Task: estimate the B3LYP result for CsCl-type cesium auride (Pm-3m, no. 221) (at 2 GPa).
Answer: computed smallest valence-to-conduction band gap at the same k-point 2.087 eV

Q: What does SCAN give for In3 Ni2 (P-3m1, no. 164)?
A: The near-Fermi-level density of states (DOS, window half-width ≈ 0.2 eV) is 0.306 states/eV per atom.

Q: What does DFT (PBE) give for Co1 Si1 V1 (Pnma, no. 62)?
A: The unit cell dimension a is 5.958 Å, the lattice constant b is 3.552 Å, the cell length c is 6.826 Å, the ρ is 6.344 g/cc, the average nearest-neighbor distance is 2.334 Å and the shortest Co nearest-neighbour distance is 2.244 Å.
In the lab, it shows a = 5.941 Å (powder, Guinier X-ray diffraction, on the paper's own axes).

Task: estimate the PET-OMat-S (machine-learned potential) result for As2 Ga6 P1 Sb3 (Pm, no. 6) (+0.5% uniaxial strain along [010]).
Answer: V/N 26 Å³/atom